1. Zr$_2$PdCu$_3$In$_2$ (P-4m2, tetragonal), $\mathrm{Sn_{In}}$ center, on 1 of 8 sublattice sites: PET-OMat-S (machine-learned potential) ΔE$_{sub}$ 0.03 eV
2. beta-BeO, $\mathrm{As_{Be}}$ center, on 1 of 16 sublattice sites: DFT-HSE06 computed widest band gap in the vicinity of the Fermi level 2.232 eV, computed ε(lowest unoccupied) − ε(highest occupied) 2.232 eV, total spin moment per cell 1 μ_B, largest local spin magnetic moment μ$_{spin}$ 0.425 μ_B [experimental value: undoped BeO (wurtzite, P63mc): band gap = 10.6 eV]
3. Sr$_3$Bi$_2$Se$_6$ (R-3m, rhombohedral), $\mathrm{V_{Se}}$[0] center (next to 3 Bi and 3 Sr), 33-atom supercell, elemental reference states: rVV10 defect formation energy 2.76 eV
4. Zn$_4$Sb$_3$PI$_4$ (Cm, monoclinic): PBE0 median energy of optical transitions 5.524 eV
5. Cr7Se8 (C2/m), neutral Se vacancy (site 2 of 3), 30-atom cell: DFT-HSE06 total spin moment per cell 8.411 μ_B, largest local spin magnetic moment μ$_{spin}$ 4.021 μ_B
6. TiNb$_2$WAl$_{12}$ (Cmm2, orthorhombic), $\mathrm{V_{Al}}$[0] center (next to 8 Al, 3 Nb and 1 W), supercell size: 48 atoms: r2SCAN+rVV10 average DOS within approximately ±0.4 eV of the Fermi level 0.264 states/eV per atom
7. Ga$_3$BNAs$_3$(010) (Cm, monoclinic), t$_{film}$ = 7.3 Å: DFT-r2SCAN mean distance to the closest neighbouring atom 1.998 Å, distance between the top and bottom atomic planes of the slab 6.735 Å, min. internuclear distance 1.409 Å
8. SrZrPI (R3m, rhombohedral): DFT-r2SCAN unit cell dimension a 4.102 Å, length of lattice vector c 22.75 Å, mass density 5.061 g/cm3, mean distance to the closest neighbouring atom 2.847 Å, min. internuclear distance 2.596 Å
9. tetragonal CeC$_2$(110), t$_{film}$ = 10.5 Å: DFT-PBEsol surface energy 0.83 J m-2
10. GaVO$_4$(110) (Cmcm, orthorhombic), t$_{film}$ = 13.8 Å: vdW-DF-C09 ionization energy 4.15 eV
11. NiPSe$_3$ (C2/m, monoclinic): DFT-HSE06 (remark: not the ground state) magnetization M 0.40 μ_B/atom
12. Ca$_2$Rh$_4$GaSn$_3$ (C222, orthorhombic), $\mathrm{Bi_{Sn}}$ center (4-fold site), on 1 of 9 sublattice sites: DFT-r2SCAN average DOS within approximately ±0.4 eV of the Fermi level 0.470 states/eV per atom
13. Mg$_6$LaCu$_2$ (P4/mmm, tetragonal), $\mathrm{Cd_{Mg}}$ center (site 2 of 3), on 1 of 24 sublattice sites: DFT-r2SCAN ΔE$_{sub}$ -0.30 eV
14. LiLaGe$_2$ (Pnma, orthorhombic), $\mathrm{As_{Ge}}$ center (4-fold site), on 1 of 16 sublattice sites: MACE-MPA-0 (machine-learned potential) ΔE$_{sub}$ -0.50 eV
15. PtAgBi$_6$ (R-3, rhombohedral): PET-MAD-S 1.6 (machine-learned potential) (remark: doubtful: it relaxed to a cell whose proportions differ from the given one's by over 8%) bulk modulus B 50 GPa
16. Cs$_2$GeF$_2$Cl$_4$ (I4/mmm, tetragonal), $\mathrm{Al_{Ge}}$ center, on 1 of 4 sublattice sites: DD-PBE0 (remark: doubtful) total spin moment per cell 1 μ_B
17. ordered Mg$_{0.4}$Zn$_{0.6}$S$_{0.4}$Te$_{0.6}$ (R3m, rhombohedral): SevenNet-l3i5 (machine-learned potential) average volume per atom 27.3 A^3/atom
18. hexagonal UPt$_3$(0001), t$_{film}$ = 5.0 Å: DFT-r2SCAN average DOS within approximately ±0.2 eV of the Fermi level 1.217 states/eV per atom, near-E$_F$ spin polarization 71.46 %, largest local spin magnetic moment μ$_{spin}$ 1.885 μ_B
19. Mg$_2$ZnSSe$_2$(100) (Cmc2$_1$, orthorhombic), t$_{film}$ = 18.5 Å: DFT-HSE06 surface energy 0.48 J m-2
20. Ca$_3$Pd$_2$Au (Cmmm, orthorhombic), $\mathrm{C_{i}}$[0] center, supercell size: 24 atoms: r2SCAN+SOC average DOS within approximately ±0.4 eV of the Fermi level 0.398 states/eV per atom
21. Ni$_4$Ag$_3$ (I4/mmm, tetragonal): DFT-r2SCAN computed band gap 0.00 eV
22. CaBiBS$_4$ (C2/m, monoclinic), isolated sheet, N = 2 layers: HSE06+D3 conduction band minimum below the vacuum level 3.54 eV
23. Y$_2$Pt$_2$Ga$_3$ (P-1, triclinic): DFT-PBEsol average DOS within approximately ±0.4 eV of the Fermi level 0.544 states/eV per atom
24. IrSn$_2$, (311) slab, ~8 Å thick, outermost Sn replaced by Ge: HISS computed band gap 0.00 eV
25. D019 Co$_3$Pt, $\mathrm{V_{Pt}}$[0] center, Pt-rich limit, 24-atom supercell: DFT-r2SCAN defect formation energy 2.58 eV
26. In3Ga5P2As6 (P1), neutral Cu interstitial, 32-atom cell, from the pure elements: PET-MAD-S 1.6 (machine-learned potential) defect formation energy 1.23 eV
27. Sr$_2$PtLi (Cm, monoclinic): DFT-PBEsol average volume per atom 31.5 A^3/atom
28. ScRuPtSn (I-4m2, tetragonal): DFT-r2SCAN average DOS within approximately ±0.4 eV of the Fermi level 0.267 states/eV per atom
29. MoMnIrSi(110) (F-43m, cubic), t$_{film}$ = 6.3 Å: vdW-DF (remark: doubtful) magnetization M 0.63 μ_B/atom
30. GaAl4P4As (I-4), neutral Ga vacancy, 40-atom cell: DFT-PBEsol (remark: doubtful: the moment doesn't fit the electron count, so bands are partly filled on this k-mesh) total spin moment per cell 2.797 μ_B, largest local spin magnetic moment μ$_{spin}$ 0.292 μ_B
31. Ge2SeTe (P21/m), sheet, 1 layer: rev-vdW-DF2 formation energy from the elements -0.09 eV per atom
32. Pt$_4$Ni$_3$Sn(100) (I4/mmm, tetragonal), t$_{film}$ = 3.9 Å: DFT-HSE06 (remark: doubtful: it includes the strain energy of another functional's geometry) surface energy 1.71 J m-2